Within rMS-RPBEl, ordered In0.5Al0.5GaO3 (Cm, #8) is found to have a volume of 11.4 Å³/atom.
Within DFT (PBEsol), SrGeSe2 (Cm, #8) is found to have a volume of 27.2 Å³/atom.
Within PET-OMat-S (machine-learned potential), Zr2CS MAX phase (-3% biaxial strain in the (10-10) plane) is found to have a volume of 14.9 Å³/atom. Experimentally, unstrained Zr2CS (P63/mmc) has a volume of 15.12 Å³/atom (diffraction).
Within r²SCAN+D3(BJ), LaCuS2 (P3m1) (at 1 GPa) is found to have a volume of 22.0 Å³/atom. Experiment gives LaCuS2 (P21/c) at ambient pressure a volume of 20.70 Å³/atom (diffraction).
Within PET-MAD-S 1.6 (machine-learned potential), Ga2InAg3Pd3Pt3 (Cmm2, #35) is found to have a volume of 15.9 Å³/atom.
ordered Ga0.8Al0.2P0.4As0.6 (R3m, #160) (+3% biaxial strain in the (0001) plane) was studied in GFN1-xTB (tight binding), where its volume equals 24.0 Å³/atom.
NbHfAsP (P-6m2, #187) was studied in DFT (r2SCAN), where its volume equals 17.9 Å³/atom.
H4SnNCl3 (R3, #146) (at 3 GPa) was studied in HSE06+D3, where its volume equals 17.0 Å³/atom.
Within DFT (PBEsol), RuTi2Si2 (C2/m, #12) is found to have a volume of 14.5 Å³/atom.
Bi2Te3 (C2/m, #12) was studied in rVV10, where its volume equals 36.9 Å³/atom. As measured, Bi2Te3 (R-3m) has a volume of 33.95 Å³/atom (diffraction).
PtZrHfSe6 (P3m1, #156) was studied in rVV10, where its volume equals 24.7 Å³/atom.
Within DFT (PBEsol), Ti2CdO5 (Cmcm, #63) is found to have a volume of 14.5 Å³/atom.
Within DFT (r2SCAN), ordered Sr2.5Ca0.5Ag2Zn (C2/m, #12) is found to have a volume of 28.7 Å³/atom.
MoO3 (P4/ncc, #130) was studied in DFT (PBEsol), where its volume equals 13.5 Å³/atom. Experimentally, MoO3 (Pnma) has a volume of 12.69 Å³/atom (diffraction).
K2TeBr4I2 (I4/m) was studied in DFT (PBEsol), where its volume equals 35.6 Å³/atom.
Mo5Si (Cmmm, #65) was studied in DFT (PBEsol), where its volume equals 14.8 Å³/atom.
Within DFT (PBEsol), RbK2H3 (Immm) is found to have a volume of 24.4 Å³/atom.
Within DFT (r2SCAN), full-Heusler SnPd2Mn is found to have a volume of 16.3 Å³/atom. Measurements on it find a volume of 16.25 Å³/atom (diffraction).
double perovskite NbScBa2O6 (Fm-3m, #225) was studied in DFT (r2SCAN), where its volume equals 14.0 Å³/atom.
BiLi2NaBr6 (R-3, #148) (+1.5% biaxial strain in the (0001) plane) was studied in DFT (r2SCAN), where its volume equals 29.8 Å³/atom.
Ti2BiKO6 (Pmm2, #25) was studied in DFT (PBEsol), where its volume equals 12.8 Å³/atom.
SnAgScS3 (Cmc21, #36) was studied in DFT (PBEsol), where its volume equals 21.4 Å³/atom.
Within PET-OMat-S (machine-learned potential), BiNi4Mn4Sb3 (P-43m, #215) is found to have a volume of 17.6 Å³/atom.
Within DFT (r2SCAN), NiSi2 (Fm-3m, #225) is found to have a volume of 13.0 Å³/atom. Experiment gives it a volume of 13.17 Å³/atom (diffraction).
Within LAK, ordered Pb2PI0.5Br0.5 (P2/m, #10) is found to have a volume of 33.0 Å³/atom.
Rh3Ti (Pm-3m, #221) was studied in BEEF-vdW, where its volume equals 14.4 Å³/atom. Experiment gives it a volume of 13.96 Å³/atom (diffraction).
HfZr2Nb6Mo3 (Cmmm) was studied in DFT (PBEsol), where its volume equals 17.9 Å³/atom.
GeSn6C (P3m1) was studied in DFT (LDA), where its volume equals 26.8 Å³/atom.
Within PET-OMAD-S+D3(BJ) (machine-learned potential), Na3AlAsP (C2/m) (remark: doubtful: it relaxed to a cell whose proportions differ from the given one's by over 8%) is found to have a volume of 21.1 Å³/atom.
ordered Mg0.75Zn0.25Se0.25Te0.75 (Cm, #8) (-0.75% biaxial strain in the (100) plane) was studied in DFT (r2SCAN), where its volume equals 30.3 Å³/atom.
Within DFT (PBEsol), ordered CdAl1.5In0.5O4 (R-3m, #166) is found to have a volume of 11.2 Å³/atom.
Within OFR2, CdScGaSe2Te2 (C2) is found to have a volume of 30.9 Å³/atom.